| Crystal | Symmetry | Method | Result | observed |
|---|---|---|---|---|
| orthorhombic Cs₂AuIF₈ | Immm | r2SCAN | volume 19.6 Å³ per atom | - |
| KLiMn2O5 | P1 | PBEsol | net magnetic moment 0.00 μB per atom | - |
| V2C | Pbcn | PBE | volume 10.9 Å³ per atom | volume 10.99 Å³/atom (diffraction) |
| tetragonal PTeO₃F₃ | P4₁ | r2SCAN | electronic permittivity by r2SCAN 2.26 | - |
| orthorhombic Tl₂VBr₂Cl₄ | Fmmm | r2SCAN+rVV10 | formation energy -1.28 eV per atom | - |
| orthorhombic Pb₃WO₅I₂ | Cmcm | r2SCAN | formation energy -1.57 eV per atom | - |
| orthorhombic K₂PtS₂ | Immm | r2SCAN+rVV10 | net magnetic moment 0.00 μB per atom | - |
| rhombohedral AgNbO₃ | R3c | r2SCANh | formation energy -2.10 eV per atom | - |